Calculated properties

Compound; Symmetry; Case; Theory; Remark; Result; expt.
Sr-Ga-Al compound Sr₂Ga₂Al; Immm, no. 71; -; DFT (PBEsol); -; formation energy per atom -0.3 eV/atom; -
TiHfCN; Pmma, no. 51; -; SCAN; -; formation energy per atom -1.3 eV/atom; -
NbTa₂AsP₂; Amm2, no. 38; -; MACE-MPA-0 (machine-learned potential); -; formation energy per atom -0.8 eV/atom; -
AlInBP₃; Cm, no. 8; -; r2SCAN meta-GGA; -; atomic volume 19 Å³/atom; -
InGaAlAs₃ (indium gallium aluminum arsenide); P3m1, no. 156; -; r2SCAN meta-GGA; -; mh* (harmonic average over directions) 0.138 mₑ; -
Ga₂BP₃; P3m1, no. 156; -; DFT (PBEsol); -; formation energy per atom -0.2 eV/atom; -
Sc-Ru-Ni compound Sc₂RuNi; P4/mmm, no. 123; at 10 GPa; r2SCAN+rVV10; -; D(E) averaged from about 0.2 eV below to about 0.2 eV above EF 0.372 states/eV per atom; -
Zr-Ag-Cu compound ZrAgCu; I4mm, no. 107; -; DFT (PBEsol); -; minimum optical phonon frequency ω_min at the Γ point (imaginary modes negative) 147.4 1/cm; -
Rh-In compound RhIn₂; Cmc2₁, no. 36; -1.5% uniaxial strain along [001]; HSE06 hybrid DFT; -; minimum optical phonon frequency ω_min at the Γ point (imaginary modes negative) 31.84 1/cm; -
Sn4Se3S3; P2/m; -; DFT-LDA; -; "D(E) averaged from about 0.4 eV below to about 0.4 eV above EF 0.421 states/eV per atom; mixing energy relative to Sn₂Se₃ and Sn₂S₃ in the R3̄m structure 7.202 meV per atom"; -
Ag₂B₂SeS₃; P1, no. 1; -; DFT (PBEsol); -; electron effective mass 0.67 mₑ; -
rock-salt CaO; Fm3̄m, no. 225; +2% biaxial strain in the (110) plane, other dimensions held; BLYP+D3; -; minimum optical phonon frequency ω_min at the Γ point (imaginary modes negative) 238.0 1/cm; -
Sr₃PdAs₄ (strontium palladium arsenide); Immm, no. 71; -; HSE12s; -; bulk modulus B0 54 GPa; -
Ta₂Zr₂VN₅ (tantalum zirconium vanadium nitride); P6̄m2, no. 187; -; PBEsol+DMFT; -; "largest paramagnetic-state d-shell local moment at long times 0.127 Bohr magnetons; maximum instantaneous local moment of a d shell 1.698 Bohr magnetons; mass enhancement factor 1.039"; -
BiCaBa₃Te₂Br; Immm, no. 71; -; DFT (PBEsol); -; formation energy per atom -1.6 eV/atom; -
Ru-Pt-Ni compound Ru₃Pt₂Ni; P4/mmm, no. 123; -; mBEEF; -; atomic volume 13 Å³/atom; -
Ca-Mg-Bi compound CaMg₂Bi₂; P3̄m1, no. 164; +1.5% biaxial strain in the (0001) plane, other dimensions held; PET-OMAD-S (machine-learned potential); -; "strain energy per atom 3.695 meV per atom; average of the two in-plane principal stresses (tension taken as positive) 1.317 GPa"; -
GeF₄; I4̄3m, no. 217; -; MACE-MPA-0+D3(BJ) (machine-learned potential); -; atomic volume 18 Å³/atom; volume = 16.50 Å³/atom (diffraction)
InSiP; R3m, no. 160; -; DFT (PBEsol); doubtful; electron effective mass 0.18 mₑ; -
SrCd₂Ge₂ (strontium cadmium germanide); I4/mmm, no. 139; -; PBEsol+D3; -; D(E) averaged from about 0.2 eV below to about 0.2 eV above EF 0.410 states/eV per atom; -
Cr-Zn compound Cr₄Zn; I4/m, no. 87; -; DFT-LDA; doubtful: it includes the strain energy of another functional's geometry; formation energy per atom 0.2 eV/atom; -
MoW₃O₁₂ (molybdenum tungsten oxide); P1, no. 1; -; HISS; -; "highest Γ-point phonon frequency of the simulation cell 1142 1/cm; mixing energy relative to WO₃ and MoO₃ in the P21/c structure 3.712 meV per atom"; -
Ti₂NbMoSi₄ (titanium niobium molybdenum silicide); Pmm2, no. 25; -; HSE06 hybrid DFT; -; D(E) averaged from about 0.2 eV below to about 0.2 eV above EF 0.433 states/eV per atom; -
Ti-Mn-Au compound TiMn₃Au₈; Immm, no. 71; -; r2SCAN meta-GGA; -; "density 14.71 g/cm³; average nearest-neighbor distance ⟨dNN⟩ 2.775 Å; lattice constant a 4.815 Å; b lattice parameter 8.695 Å; lattice parameter c 9.644 Å; mean Mn–neighbor distance (10 nearest neighbors) 2.822 Å"; -